| Compound | Symmetry | Case | experimental value | Functional | Compression modulus [GPa] |
|---|---|---|---|---|---|
| HoRu₂Sn₂ | #139 | - | - | PET-OMat-S (machine-learned potential) | 109 |
| PdPt₅GeSi₅ | #6 | - | - | MACE-MPA-0 (machine-learned potential) | 172 |
| AlGaSbAs | #8 | - | - | GGA-PBEsol | 59 |
| Cu₂InAlS₄ | #164 | - | - | SevenNet-l3i5 (machine-learned potential) | 66 |
| cubic HgTe | - | - | bulk modulus 42.2 GPa (quoted from Landolt-Börnstein) | DFT-LDA | 48 |
| Ge₃S₂Te | #164 | - | - | PET-MAD-S 1.6 (machine-learned potential) | 59 |
| ScAlN₂ | #123 | - | - | GGA-PBE | 213 |
| wurtzite GaN | P63mc | on the lattice of AlN | unstrained GaN (wurtzite, P63mc): bulk modulus 210 GPa (Brillouin scattering) | GGA-PBE | 258 |
| MgHg3O4 | Pm | - | - | SevenNet-l3i5 (machine-learned potential) | 90 |
| ZnO | F-43m | - | ZnO (wurtzite, P63mc): bulk modulus 142.6 GPa | PET-MAD-S 1.6 (machine-learned potential) | 147 |
| CdSnSeTe | P4/mmm | - | - | PET-MAD-S 1.6 (machine-learned potential) | 51 |
| HfRuTiN₃ | #44 | - | - | SevenNet-0 (machine-learned potential) | 232 |
| SnGe | #186 | - | - | GGA-PBE | 46 |
| SrTi₂ZrO₆ | #123 | - | - | GGA-PBEsol | 197 |
| Fe₃Pb₂ | #166 | - | - | PET-OMat-S (machine-learned potential) | 74 |
| Co₃RhAl₄ | #229 | on the lattice of Ru3RhAl4 | - | GGA-PBE | 108 |
| L12 HfAl₃ | - | - | - | MACE-MPA-0 (machine-learned potential) | 116 |
| Hg₄SSe₂Te | #156 | - | - | Stillinger-Weber (force field) | 51 |
| PtFe₅ | #65 | - | - | EAM (force field) | 213 |
| BAlNP | #26 | - | - | GGA-PBE | 158 |
| SrAl₂TiO₆ | #123 | - | - | GGA-PBEsol | 198 |
| InScAl2N4 | P-42m | - | - | PET-OMat-S (machine-learned potential) | 155 |
| BaPbGe2O6 | P4/mmm | - | - | MACE-MPA-0 (machine-learned potential) | 162 |
| LaSi₂NbO₈ | #119 | - | - | GGA-PBE | 168 |
| Ag | - | - | bulk modulus 103.6 GPa (single crystal, from (C11+2C12)/3, ultrasonic) | GFN1-xTB (tight binding) | 113 |
| BiSbSTe₂ | #160 | - | - | PBE+D3(BJ) | 40 |
| Sc2Al3GaN6 | P4mm | - | - | SevenNet-0 (machine-learned potential) | 229 |
| CaCuSe₂ | #123 | - | - | SevenNet-0 (machine-learned potential) | 49 |
| Tl₃Cl₂Br | #187 | - | - | MACE-MPA-0 (machine-learned potential) | 19 |
| cubic BaZrO3 | Pm-3m | at 5 GPa | - | PET-MAD-S 1.6 (machine-learned potential) | 174 |
| PbRuO₃ | #221 | - | PbRuO3 (orthorhombic perovskite Pbnm, Pnma): bulk modulus 189.8 GPa (powder, 300 K, synchrotron XRD in diamond anvil cell) | GGA-PBE | 162 |
| PtPd₃Si₄ | #38 | - | - | MACE-MPA-0 (machine-learned potential) | 161 |